Computed values

Compound  Space group  Functional  Result  expt.
barium manganese phosphide (Ba7Mn16P16)  C2/m  r2SCAN  E_f -0.98 eV per atom  -
HgAuSBr  Pnma  r2SCAN+rVV10  E_f -0.23 eV per atom  -
θ-Al2O3  C2/m  r2SCAN  K_0 205 GPa  Al2O3 (R-3c): bulk modulus 254 GPa
intermetallic Ti3Ni2Al11  I4/mmm  r2SCAN  magnetic moment 0.00 μ_B/atom  -